DFT results

HSE06 predicts that TaV₅W₂ in #139 has a theoretical E_gap of 0.0 eV.
LDA gives ZnAl₂Se₄ in #111 (-0.75% uniaxial strain parallel to [110]) a theoretical E_gap of 2.1 eV. In the lab, unstrained ZnAl2Se4 (I-4) shows a band gap of 3.52 eV (13 K, optical energy gap).
HISS predicts that HfPtNiGa in #187 has a theoretical E_gap of 0.0 eV.
HSE06 gives Zr2InN in R-3m (on the lattice of Ti2InN) a theoretical E_gap of 0.0 eV.
PBEsol predicts that InAl₇N₅As₃ in #6 has a theoretical E_gap of 0.0 eV.
r2SCAN gives KLiPdCl6 in P312 a theoretical E_gap of 1.8 eV.
AM05 predicts that BaSnZnSb₂ in #36 (at 3 GPa) has a theoretical E_gap of 0.0 eV.
WC gives Nowotny–Juza LiZnP (at 9 GPa) a theoretical E_gap of 1.0 eV. Experimentally, LiZnP (F-43m) at ambient pressure has a band gap of 2.12 eV (95 K).